Simulation summary

Compound  Space group  System  Theory  V/N [Å^3/atom]  experiment
CsCuSe  Cmcm  under uniaxial strain of +1.2% in the [100] direction  DFT-PBEsol  35.5  -
Ta2Ni  P4/nmm  -  DFT-r2SCAN  15.5  Ta2Ni (I4/mcm): volume 15.55 Å³/atom (diffraction)